{"formula": "cubic ZrO2", "sg": "Fm-3m", "xc": "vdW-DF3-opt2", "volume [Å³/atom]": 11, "observed": "volume = 11.34 Å³/atom (diffraction)"}
{"formula": "BaAg2SnS4", "sg": "I222, #23", "xc": "AM05", "volume [Å³/atom]": 25, "observed": "volume = 24.78 Å³/atom (diffraction)"}
{"formula": "chalcopyrite CuInTe2", "xc": "BLYP", "volume [Å³/atom]": 34, "observed": "volume = 29.33 Å³/atom (diffraction)"}
{"formula": "monticellite (CaMgSiO4)", "sg": "Pnma, #62", "xc": "vdW-DF2", "volume [Å³/atom]": 13, "observed": "volume = 12.20 Å³/atom (diffraction)"}